| Crystal | Space group | System | Method | Remark | Result | measured |
|---|---|---|---|---|---|---|
| trigonal Be3Hg2ZnSe6 | P3m1 | - | HSE | - | formation energy -0.6 eV per atom | - |
| SrLuAuS3 | Cmcm | - | HSE | - | computed band gap 2.6 eV | - |
| orthorhombic Zn6SeSTe4 | I222 | (010) plane strained biaxially by -1.6% | GGA-PBEsol | without LO-TO splitting | highest zone-center phonon frequency 282 cm⁻¹ | - |
| Ti4N4At3Br | Fmm2 | - | vdW-DF2 | - | formation energy -1.3 eV per atom | - |
| tetragonal CoPtSi4 | P4/mmm | - | GGA-PBEsol | - | density of states within about 0.2 eV of the Fermi level 0.209 states/eV per atom; shear modulus (Hill average) 51.88 GPa; Young's modulus (Hill average) 141.7 GPa; elastic constant C11 254.3 GPa; elastic constant C12 108.1 GPa; elastic constant C13 154.6 GPa | - |
| rhombohedral InGaZnO4 (IGZO) | R3m | (0001) plane strained biaxially by +2% | vdW-DF-C09 | - | volume 12 Å³ per atom | - |
| hexagonal close-packed iridium | - | (11-20) plane strained biaxially by +2.4% | GGA-PBEsol | - | density of states within about 0.2 eV of the Fermi level 1.224 states/eV per atom; mean Fermi velocity 5.213 10⁵ m/s; energy relative to the unstrained cell 35.41 meV/atom; mean in-plane stress, positive in tension 16.16 GPa | - |
| cubic ZrGe (zirconium monogermanide) | F-43m | - | WC | doubtful: the gap is so narrow that the bands may be crossed or inverted | computed band gap 0.1 eV | ZrGe (Pnma): band gap = 0 eV (metallic, no gap) |
| trigonal Pb5SnSe6 | P-3m1 | - | r²SCAN+rVV10 | - | computed smallest direct gap 0.413 eV | - |
| tetragonal Sc8Zr2ZnHg | I4/mmm | uniaxial strain ε = +1% along [110] | PET-OMAD-S (machine-learned potential) | - | lowest optical phonon at the zone centre (negative if imaginary) 59.51 cm⁻¹ | - |
| tetragonal La3CuN3 | P4/mmm | - | r²SCAN+SOC | - | volume 18 Å³ per atom | - |
| trigonal GeSiC | P-3m1 | - | GGA-PBEsol | - | formation energy 0.5 eV per atom | - |
| trigonal BiGaSO6 | P312 | - | PET-OMat-S (machine-learned potential) | - | volume 12 Å³ per atom | - |
| ZnHg7SSe7 | P3m1 | - | PET-MAD-S 1.6+D3(BJ) (machine-learned potential) | without LO-TO splitting | highest zone-center phonon frequency 256 cm⁻¹ | - |
| MgOsO4 | Pnc2 | - | revTPSS | - | density of states within about 0.4 eV of the Fermi level 0.542 states/eV per atom | - |
| tetragonal Mn2GeSe4 | I-42m | - | GGA-PBEsol | - | volume 24 Å³ per atom | Mn2GeSe4 (Pnma): volume = 23.35 Å³/atom (diffraction) |
| tetragonal Na2YbCl4 | I4/mmm | - | HSE | - | formation energy -2.0 eV per atom | - |
| Ta2NbRu6Pt3 | C2/m | at 8 GPa | GGA-PBEsol | - | volume 14 Å³ per atom | - |
| CuAlSTe | I212121 | - | DFT-LDA | - | volume 22 Å³ per atom | - |
| tetragonal Y2ScInN4 | P4/mmm | (001) plane strained biaxially by +1.5% | GGA-PBEsol | - | lowest optical phonon at the zone centre (negative if imaginary) -211.0 cm⁻¹ | - |
| Mn3ZnS2Te2 | R3m | - | N12 | not the ground state | density of states within about 0.2 eV of the Fermi level 0.440 states/eV per atom; spin polarisation near the Fermi level -55.20 %; largest spin moment on one atom 4.297 μB | - |
| MoSi2-type Au2Al | I4/mmm | - | RPA@r²SCAN | - | formation energy -0.3 eV per atom | Au2Al (phase not stated): formation enthalpy = -25 kcal/mol, or -0.361 eV/atom (298 K) |
| cubic Ge3N4 (germanium(IV) nitride) | I-43d | - | r²SCAN+D3(BJ) | - | static dielectric constant 11 | Ge3N4 (phase not stated): static permittivity = 6.5 (film) |
| rhombohedral CaCrF6 | R-3m | at the lattice parameters of SrCrF6 | PBEsol+SOC | - | computed band gap 0.0 eV | - |
| Hf3Sn | Pm-3n | - | GGA-PBEsol | - | volume 21 Å³ per atom | - |
| orthorhombic Ir2PtCu2Al3 | Cmm2 | - | r²SCAN | - | density of states within about 0.2 eV of the Fermi level 0.317 states/eV per atom | - |
| hexagonal AgAl4 | P-6m2 | - | HSEsol | - | computed band gap 0.0 eV | - |
| orthorhombic Sr2CuO3 (distrontium cuprate) | Immm | (001) plane strained biaxially by -1.2% | SevenNet-0 (machine-learned potential) | without LO-TO splitting | highest zone-center phonon frequency 505 cm⁻¹ | - |
| tetragonal WRu2Zn | P4/mmm | - | r²SCAN | - | computed band gap 0.0 eV | - |
| hexagonal CuIn | P6/mmm | - | HSEsol | without LO-TO splitting | highest zone-center phonon frequency 218 cm⁻¹ | - |
| monoclinic LaCuSnS3 | P2_1/m | - | SevenNet-l3i5 (machine-learned potential) | doubtful: it relaxed to a cell whose proportions differ from the given one's by over 8% | lowest optical phonon at the zone centre (negative if imaginary) 37.08 cm⁻¹ | - |
| K4Au4SeS3 | Pm | - | PET-MAD-S 1.6 (machine-learned potential) | - | formation energy -0.9 eV per atom | - |